Computed values

K3MgV2F9 (P-3m1) | r2SCAN+U | computed band gap: 3.06 eV
PtCrSe4 (C2/m) | r2SCAN+rVV10 | computed band gap: 0.00 eV
Li6Rh2O7 (P-1) | HSE06 | computed band gap: 1.30 eV
osmium diantimonide (Pnnm) | HSE06 | computed band gap: 0.82 eV [experiment: band gap = 0.2 eV]
hilgardite-type Eu2B5O9Cl | HSE06 | computed band gap: 3.35 eV
HfTi2S6 (P-31m) | HSE06 | computed band gap: 1.05 eV
LaPtP (P6_3/mmc) | HSE06 | computed band gap: 0.00 eV
MgMnFeO4 (P4_122) | HSE06 | computed band gap: 2.26 eV
Ca2Zn2Sb3 (C2/m) | HSE06 | computed band gap: 0.49 eV
B-type scandium sesquioxide | HSE06 | computed band gap: 5.23 eV [experiment: Sc2O3 (Ia-3): band gap = 6.3 eV]
MgNi3Al2 (P4/mmm) | r²SCAN | computed band gap: 0.00 eV
KMo(SO4)2 (P-3) | HSE06 | computed band gap: 3.96 eV
MnPaGe2O8 (I-4m2) | HSE06 | computed band gap: 0.99 eV
TaRuRhPd (Pmmm) | r²SCAN | computed band gap: 0.00 eV
RbMgH2F (P4/mmm) | HSE06 | computed band gap: 3.85 eV
Pb2ZrTiO6 (Cc) | r²SCAN | computed band gap: 3.08 eV
Tl3Pb2USe6 (C2/m) | r2SCAN+rVV10 | computed band gap: 1.30 eV
CsSrMn2Cl8 (P-3) | HSE06 | computed band gap: 0.00 eV
SrCrF6 (C2/m) | GW (G0W0 from r2SCAN) | computed band gap: 3.24 eV
Tl3TaSeS3 (R3m) | HSE06 | computed band gap: 2.85 eV
Ce2CdN2Te2 (P4_2/nmc) | HSE06 | computed band gap: 1.31 eV
Tl2Zr2SnSe6 (C2/m) | HSE06 | computed band gap: 1.48 eV
ludwigite-type MgFe2O2(BO3) | HSE06 | computed band gap: 1.72 eV
K4RhIr3Se8 (R-3m) | r²SCAN | computed band gap: 0.97 eV